First-principles data

CuSn₄ (No. 68) (+2% isotropic strain within the (001) plane) was studied in DFT (PBE) (remark: doubtful), where its DOS within ~0.2 eV of EF equals 0.431 states/eV per atom.

Within DFT-LDA, IrPtNi₂Si₄ (No. 6) is found to have a DOS within ~0.2 eV of EF of 0.278 states/eV per atom.

Within PBE+D3(BJ), 3R-TaSe2 (R3m) is found to have a DOS within ~0.2 eV of EF of 0.782 states/eV per atom, a mean carrier speed at the Fermi energy of 2.765 10⁵ m/s, a directionally averaged bare plasma frequency of 2.935 eV, an in-plane Drude plasma frequency of 3.471 eV, a c-axis Drude plasma frequency of 1.319 eV and a (ρλ)_avg over directions of 16.84 10⁻¹⁶ Ω m². Experimentally, TaSe2 (P63/mmc) has a plasma energy of 0.746 eV (single crystal, along c, polarised reflectivity).

Within SCAN, a sheet of CuAlAsI (+1.2% biaxial strain in its plane) is found to have a DOS within ~0.2 eV of EF of 0.489 states/eV per atom.

PbVN₂ (No. 166) was studied in DFT (PBEsol) (remark: doubtful), where its DOS within ~0.2 eV of EF equals 0.321 states/eV per atom.

Within DFT (PBEsol), Ag₆InSn (No. 123) (uniaxial strain ∥ [001]: +2%) is found to have a DOS within ~0.2 eV of EF of 0.303 states/eV per atom, a strain energy of 0.715 meV/atom and a uniaxial stress σ (positive in tension) of 0.692 GPa.

HfRu₂NiSi₄ (No. 6) (uniaxial strain ∥ [001]: -0.5%) was studied in DFT (PBEsol), where its DOS within ~0.2 eV of EF equals 0.326 states/eV per atom, its strain energy equals 0.177 meV/atom and its uniaxial stress σ (positive in tension) equals -0.735 GPa.

Si₃CGe₂ (No. 44) was studied in GFN1-xTB (tight binding), where its DOS within ~0.2 eV of EF equals 0.052 states/eV per atom.

PbSi (No. 119) was studied in DFT (PBE), where its DOS within ~0.2 eV of EF equals 0.494 states/eV per atom and its mean carrier speed at the Fermi energy equals 11.44 10⁵ m/s.

Within PW91, NaGaOS (No. 156) is found to have a DOS within ~0.2 eV of EF of 0.308 states/eV per atom.

BaMnAu₂ (No. 123) (+1% isotropic strain within the (110) plane) was studied in DFT (PBEsol), where its DOS within ~0.2 eV of EF equals 0.672 states/eV per atom, its mean carrier speed at the Fermi energy equals 4.762 10⁵ m/s, its spin polarization P close to the Fermi level equals -42.02 %, its largest on-site spin moment equals 3.882 μB, its strain energy equals 1.820 meV/atom and its average in-plane stress (σxx + σyy)/2 (tensile > 0) equals 1.399 GPa.

Within TPSS, SrNb₂C₂ (No. 10) (+1% isotropic strain within the (010) plane) is found to have a DOS within ~0.2 eV of EF of 0.585 states/eV per atom.

BiRuTi₂O₆ (No. 146) was studied in DFT (PBEsol), where its DOS within ~0.2 eV of EF equals 0.341 states/eV per atom.

Within DFT (PBE), Zr₂NbN₃ (No. 71) (using the Ti₂NbN₃ cell parameters) is found to have a DOS within ~0.2 eV of EF of 0.313 states/eV per atom.

Cr3Si-type Nb₃Os was studied in DFT (PBE), where its DOS within ~0.2 eV of EF equals 0.666 states/eV per atom.

Within DFT (PBEsol), CoNiAl₂ (No. 123) is found to have a DOS within ~0.2 eV of EF of 0.576 states/eV per atom and a mean carrier speed at the Fermi energy of 3.843 10⁵ m/s.